Crystal, Space group, System, Method, Remark, Result, experimental value
titanium orthosilicate (TiSiO₄), Cmmm, -, DFT-PBEsol, -, average electron effective mass 0.82 m₀, -
La₂GeSiO₇, Cm, -, WC, -, formation energy per atom -2.83 eV/atom, -
ordered Sn₀.₅Si₀.₅C, I4̄2d, -, HSE06@PBE, -, computed VBM–CBM gap 2.09 eV, -
Li₂Ni₂Ge₂O₇, Ama2, -, DFT-r2SCAN, -, largest local spin magnetic moment μ_spin 1.670 Bohr magnetons, -
InTiCN, P4/mmm, -, SevenNet-0 (machine-learned potential), doubtful: it relaxed to a cell whose proportions differ from the given one's by over 8%, wavenumber of the lowest-lying optical phonon at the Brillouin zone centre (negative if imaginary) -258.8 1/cm, -
In₇GaGeSe₇, P3m1, -, rev-vdW-DF2, -, D(E) averaged from about 0.4 eV below to about 0.4 eV above E_F 0.150 states/eV per atom, -
SbTaF8, P2/m, -, DFT-r2SCAN, -, directionally averaged hole effective mass (harmonic mean) 1.346 m₀, -
hafnium orthosilicate (HfSiO₄), P6̄m2, ε_biax = -3% in the (0001) plane, DFT-PBEsol, -, directionally averaged hole effective mass (harmonic mean) 1.821 m₀; total energy per atom referenced to zero strain 17.82 meV/atom; mean biaxial stress (tension positive) -3.944 GPa, -
ordered Ba₀.₅Sr₀.₅ZrO₃, Amm2, +0.5% uniaxial strain parallel to [001], DFT-PBEsol, -, maximum first-shell Sr–neighbour separation r_max 3.250 Å; average Poisson strain -0.132 %, -
lithium bismuthate (LiBiO₃), R3̄, -, optB86b-vdW, -, computed E_g^dir 1.528 eV, LiBiO3 (Pccn): optical gap 1.7 eV (diffuse reflectance)
Fe4B3C3O15, R3, -, PBE+U, -, largest local spin magnetic moment μ_spin 4.330 Bohr magnetons, -
high quartz (silicon dioxide), -, -, PET-OMAD-S+D3(BJ) (machine-learned potential), -, average volume per atom 13.7 Å³ per atom, volume 13.23 Å³/atom (diffraction)
germanium(IV) nitride (Ge₃N₄), I4̄3d, external pressure of 4 GPa, DFT-PBEsol, -, computed VBM–CBM gap 2.11 eV, -
ordered AgLiTa₁.₅Nb₀.₅O₆, R3, "+1.6% (0001) biaxial strain, out-of-plane dimension fixed", DFT-PBEsol, -, total energy per atom referenced to zero strain 4.473 meV/atom; mean biaxial stress (tension positive) 4.207 GPa, -
ordered Cd₀.₅Zn₀.₅In₂O₄, F4̄3m, -, DFT-PBE, -, average electron effective mass 0.18 m₀, -
SnPtS₄, P3̄m1, ε_biax = -1% in the (0001) plane, GW (G0W0@PBE), -, computed VBM–CBM gap 1.30 eV, -